| Compound | Space group | Case | Method | Remark | Result | experiment |
|---|---|---|---|---|---|---|
| AgCuSn | Amm2 | - | hybrid DFT (HSE06) | - | calculated VBM–CBM gap 0.00 eV | - |
| C40 CrSi2 | P6222 | -1.5% biaxial strain in the (0001) plane | DFT (LDA) | - | volume 11.1 Å³ per atom | unstrained CrSi2 (P6422): volume 12.02 Å³/atom (diffraction) |
| As2CuO4 | P4/ncc | - | HISS | not the ground state | calculated VBM–CBM gap 2.97 eV | - |
| ordered MgSe<sub>0.4</sub>Te<sub>0.6</sub> | I-4m2 | -1.6% uniaxial strain along [001] | DFT (r2SCAN) | - | static ε<sub>r</sub> 7.2 | - |
| AgCuMnSiTe<sub>4</sub> | I-4 | - | DFT (LDA) | - | magnetization M 0.62 Bohr magnetons per atom | - |
| AlGa<sub>4</sub>InNi<sub>6</sub> | I4/mmm | - | MACE-MPA-0 (machine-learned potential) | - | min. optical phonon freq. at Γ (imag. as negative) 63.66 1/cm | - |
| AgGa<sub>2</sub>Zr | P4/mmm | - | DFT (PBEsol) | - | volume 17.1 Å³ per atom | - |
| LiRh2Al | Fm-3m | - | OFR2 | - | formation energy from the elements -0.62 eV/atom | - |